## trigonal Ag₆Mo₂O₇ClF₃ (#156)
r2SCAN meta-GGA results
bulk modulus: 70 GPa

## rhombohedral Sb₃As (#146)
r2SCAN+rVV10 results
volume: 30.4 Å³/atom

## alpha-Al₂O₃
AFQMC on the volume (with the RPA's size correction and r2SCAN's curve) results
volume by AFQMC: 8.58 Å³ per atom
bulk modulus by AFQMC: 250 GPa
lab value: volume = 8.49 Å³/atom (diffraction), bulk modulus = 239 GPa (powder, X-ray diffraction under hydrostatic compression)

## AuI (Pmma), no spin
r2SCAN+rVV10 results
volume: 40.7 Å³/atom
lab value: AuI (P42/ncm): volume = 32.48 Å³/atom (diffraction)

## monoclinic Li₂MnSnS₄ (#7)
r2SCAN meta-GGA results
largest atomic moment: 4.20 μB
magnetisation: 0.00 T
lead of parallel spins over the best other order: -4 meV per magnetic atom

## thortveitite (Sc₂Si₂O₇) (#12)
r2SCAN meta-GGA results
density: 3.39 g/cm³
energy above competing phases: -31 meV/atom
cohesive energy: 6.81 eV/atom
lab value: density = 3.39 g/cm³

## Mg2ZnBe2Se5 (C2)
r2SCANh results
calculated least direct gap: 3.93 eV
density: 4.06 g/cm³
energy above competing phases: 41 meV/atom

## orthorhombic Cu₃Co₃O₈ (#44)
r2SCAN meta-GGA results
formation energy: -1.01 eV/atom